Calculated properties

osbornite (titanium nitride)
functional: BLYP
mean atomic volume: 9.9 Å3/atom
experiment: volume = 9.49 Å³/atom (diffraction)

Li7Mg [P-6m2], +0.8% biaxial strain in the (0001) plane
functional: MEAM (force field)
mean atomic volume: 20.9 Å3/atom

KBiS2 [R-3m]
functional: SevenNet-l3i5 (machine-learned potential)
mean atomic volume: 27.9 Å3/atom
experiment: volume = 27.18 Å³/atom (293 K, diffraction)

WMoS$_{4}$ [Pmma]
functional: PBE+D3(BJ)
mean atomic volume: 17.4 Å3/atom

hexagonal BaTiO3 [P63/mmc]
functional: DFT (PBEsol)
mean atomic volume: 13.0 Å3/atom
experiment: volume = 13.21 Å³/atom (296 K, diffraction)

TiF$_{2}$Cl$_{2}$ [Cmmm]
functional: CHGNet 0.3.0+D3(BJ) (machine-learned potential)
mean atomic volume: 23.1 Å3/atom

InAl$_{4}$As$_{4}$Sb [Imm2]
functional: MACE-MPA-0 (machine-learned potential)
mean atomic volume: 25.7 Å3/atom

MgLa$_{2}$TiO$_{6}$ [R$\bar{3}$]
functional: DFT (PBE)
mean atomic volume: 12.4 Å3/atom
experiment: MgLa2TiO6 (P21/c): volume = 12.10 Å³/atom (diffraction)

CdZnAl$_{4}$O$_{8}$ [F$\bar{4}$3m], pressure: 20 GPa
functional: r2SCAN meta-GGA
mean atomic volume: 9.2 Å3/atom

VTe$_{2}$ (vanadium ditelluride) [P$\bar{3}$m1]
functional: DFT (PBE)
mean atomic volume: 27.5 Å3/atom
experiment: VTe2 (C2/m): volume = 24.47 Å³/atom (diffraction)

beta′-MgAg
functional: EAM (force field)
mean atomic volume: 19.7 Å3/atom
experiment: volume = 17.64 Å³/atom (diffraction)

NbMoRu$_{6}$ [P4/mmm], (001) biaxial strain, ε = +1%
functional: r2SCAN meta-GGA
mean atomic volume: 14.4 Å3/atom

GaAl$_{6}$PAs$_{6}$ [Imm2]
functional: DFT (PBE)
mean atomic volume: 23.2 Å3/atom

ZrTiVSi3 [Amm2]
functional: DFT (PBEsol)
mean atomic volume: 15.1 Å3/atom

SnSi$_{5}$C$_{6}$ [C2], (100) biaxial strain, ε = +1.6%
functional: r2SCAN meta-GGA
mean atomic volume: 11.4 Å3/atom

high quartz (silica), (0001) biaxial strain, ε = -0.5%
functional: DFT (PBEsol)
mean atomic volume: 13.8 Å3/atom
experiment: unstrained SiO2 (P6222): volume = 13.23 Å³/atom (diffraction)

YInAl$_{2}$N$_{4}$ [Pmmm], pressure: 7.5 GPa
functional: DFT (PBEsol)
mean atomic volume: 10.9 Å3/atom

ZnSiO$_{3}$ (zinc metasilicate) [Ibam], (001) biaxial strain, ε = -1.5%
functional: DFT (PBE)
mean atomic volume: 14.2 Å3/atom
experiment: unstrained ZnSiO3 (C2/c): volume = 11.05 Å³/atom (diffraction)

WSe$_{3}$ (tungsten triselenide) [P6/mmm]
functional: DFT (PBE)
mean atomic volume: 33.0 Å3/atom

Hg$_{3}$Sb$_{2}$ [Pn$\bar{3}$m]
functional: DFT (PBEsol)
mean atomic volume: 30.8 Å3/atom

Sr$_{2}$HgOsO$_{6}$ [Fm$\bar{3}$m]
functional: DFT (PBEsol)
mean atomic volume: 14.3 Å3/atom

Ga$_{3}$AlO$_{6}$ [Cm], under uniaxial strain of -1.2% in the [010] direction
functional: GFN1-xTB (tight binding)
mean atomic volume: 11.1 Å3/atom

GeSb$_{2}$Se$_{4}$ [I$\bar{4}$m2], pressure: 1.5 GPa
functional: DFT (PBE)
mean atomic volume: 25.9 Å3/atom

TiO$_{2}$ (titanium dioxide) [P3$_{2}$21]
functional: DFT (PBEsol)
mean atomic volume: 19.7 Å3/atom
experiment: TiO2 (P42/mnm): volume = 10.40 Å³/atom (diffraction)

Pb2ZrTiO6 [I4mm]
functional: r2SCAN meta-GGA
mean atomic volume: 13.6 Å3/atom

AlBSb$_{2}$ [R3m], (0001) biaxial strain, ε = +2.25%
functional: r2SCAN meta-GGA
mean atomic volume: 24.7 Å3/atom

ZrHfO$_{4}$ [P2$_{1}$/m], pressure: 6 GPa
functional: r2SCAN meta-GGA
mean atomic volume: 10.8 Å3/atom

PbZnTe$_{2}$ [I4/mcm], pressure: 8 GPa
functional: DFT (PBEsol)
mean atomic volume: 24.0 Å3/atom

B1 silicon carbide
functional: DFT (PBE)
mean atomic volume: 8.3 Å3/atom
experiment: SiC (R3m): volume = 10.33 Å³/atom (diffraction)

AlB$_{3}$N$_{4}$ [R3m], pressure: 4.5 GPa
functional: DFT (PBE)
mean atomic volume: 7.0 Å3/atom

LaLuAl$_{2}$O$_{6}$ [I$\bar{4}$2m]
functional: MACE-MPA-0+D3(BJ) (machine-learned potential)
mean atomic volume: 10.4 Å3/atom

Y$_{2}$Ti$_{2}$O$_{5}$Te$_{2}$ [I4/mmm], pressure: 4 GPa
functional: DFT (PBEsol)
mean atomic volume: 16.4 Å3/atom